DFT results

Task: estimate the PET-OMat-S+D3(BJ) (machine-learned potential) result for CdS in P6₃mc (at 1.5 GPa).
Answer: volume 24.6 Å³/atom
In experiments on CdS (F-43m) at ambient pressure, the volume is 24.81 Å³/atom (diffraction).

Q: What does DFT (r2SCAN) give for NaMgF3 in Pm-3m?
A: The calculated smallest direct gap is 7.442 eV.

Q: What does DFT (LDA) give for ZrSSe in P3m1?
A: The formation energy is -1.52 eV/atom.

Task: estimate the MACE-MPA-0 (machine-learned potential) result for YAl₂GaN₄ in I4/mmm.
Answer: formation energy -0.80 eV/atom

Q: What does DFT-PBEsol give for layered perovskite KLaTiO₄ (at 2.5 GPa)?
A: The static dielectric constant is 22.5.

Task: estimate the r2SCAN+rVV10 result for ordered Sn₀.₂₅Si₀.₇₅O₂ in P3m1 (on the lattice of GeSi3O8).
Answer: mean electron effective mass 0.76 m_e

Q: What does DFT-PBE give for TiCoIrAl in Pmmm (+2% biaxial strain in the (010) plane, other dimensions held)?
A: The mean distance to the nearest neighbour is 2.627 Å, the shortest distance from Al to its first shell of neighbours is 2.627 Å and the longest distance from Al to its first shell of neighbours is 2.897 Å.

Q: What does DFT (r2SCAN) give for CaIrO3-type Ga₂O₃ (remark: doubtful: it includes the strain energy of another functional's geometry)?
A: The formation energy is -1.83 eV/atom.
When Ga2O3 (C2/m) is measured, the formation enthalpy is -1089 kJ/mol (298 K, Kubaschewski thermochemical tables).

Q: What does LDA (VWN) give for In5Ga3 in Pmmm?
A: The density of states within about 0.2 eV of the Fermi level is 0.427 states/eV per atom.

Q: What does DFT (LDA) give for Ge₂Ga₂Se₅ in P3̄m1?
A: The lowest optical phonon at the zone centre (negative if imaginary) is -57.31 cm⁻¹.

Task: estimate the DFT-PBEsol result for MgAl₂ in P3̄m1 (on the lattice of CdAl2) (remark: doubtful).
Answer: density of states within about 0.2 eV of the Fermi level 0.358 states/eV per atom

Task: estimate the DFT-PBE result for MnPd2Sb in P4/mmm (P4/mmm order with 67% unlike pairs).
Answer: density 9.585 g/cm³ and mean distance to the nearest neighbour 2.851 Å